First-principles data

With WC, we obtain for TiSiC2 in P3m1 (+3% biaxial strain in the (0001) plane) a computed direct gap E_g,dir of 1.371 eV.

With MS2, we obtain for MgCu3O4 in P-43m (at 16 GPa) a magnetic moment of 0.4 Bohr magnetons per atom.

Calculations on VNbO4 in I-4m2 (-1% biaxial strain parallel to (001)) with PBE yield an electronic density of states near the Fermi level (within about 0.2 eV) of 0.464 states/eV per atom, a spin polarisation near the Fermi level of 87.79 % and a maximum local spin moment of 1.643 Bohr magnetons.

Calculations on tungstia in Cmcm (-3% strain along [100], no Poisson relaxation) with PBE yield an electron effective mass of 0.35 m_0. In the lab, unstrained WO3 (P21/c) shows an electron mass of 0.9 m_e (298 K, approximate value).

Calculations on Cu3Mg2CdAs4 in P-42m with PET-OMat-S (machine-learned potential) yield a lowest zone-center optical phonon frequency (negative if imaginary) of -27.29 cm-1.

Calculations on h-boron nitride in P6_3/mmc (P63/mmc before relaxation) with rev-vdW-DF2 yield a shear modulus (VRH average) of 92.93 GPa, a Hill Young's modulus E_H of 227.8 GPa, an energy difference ΔE with respect to the P-6m2 phase of 2.37 meV atom⁻¹ and a ν_H of 0.226. In the lab, it shows a Young's modulus of 85.91 GPa (hexagonal, ceramic, 296 K, hot-pressed, anisotropic, parallel direction) and a Poisson's ratio of 0.23 (hexagonal). In the lab, BN (cubic, F-43m) shows a shear modulus of 409 GPa (isotropic average).

With LDA, we obtain for ScTiN2 in P4/mmm (P = 5 GPa) (remark: without LO-TO splitting) a highest Γ-point phonon frequency of 643 cm-1.

With GLLB-SC, we obtain for tetrabromostannane in P2_1/c (P = 4 GPa) a computed bandgap of 3.7 eV.

Calculations on CdSn5O6 in Cm (+1.5% uniaxial deformation along [100]) with MACE-MPA-0+D3(BJ) (machine-learned potential) yield an average volume per atom of 18 Å³/atom.

With PET-OMat-S (machine-learned potential), we obtain for ordered Fe3Ge0.5Si0.5 in P4/mmm (remark: without LO-TO splitting) a highest Γ-point phonon frequency of 325 cm-1.

Calculations on LuFe2O4 in C2/m (-2% biaxial strain parallel to (001)) with PBE yield an average volume per atom of 12 Å³/atom. In the lab, unstrained LuFe2O4 (R-3m) shows a volume of 12.34 Å³/atom (diffraction).

With rev-vdW-DF2, we obtain for a sheet of gallium monosulfide (remark: doubtful: the cell isn't fully relaxed) an ionization potential of 6.2 eV.

Calculations on ZrTa2Ge3 in P-3m1 with PBEsol yield a ΔE_f of -0.2 eV/atom.

Calculations on CdSnO2 in I4mm (on the lattice of MgSnO2) with PBE+D3(BJ) (remark: without LO-TO splitting) yield a highest Γ-point phonon frequency of 548 cm-1.

With PBEsol, we obtain for a sheet of TiVO4 (in-plane uniaxial ε = -1.5%, ⊥ shortest lattice translation) a workfunction of 6.3 eV.

With PBEsol, we obtain for Co3Te4 in Fd-3m a magnetic moment of 0.0 Bohr magnetons per atom.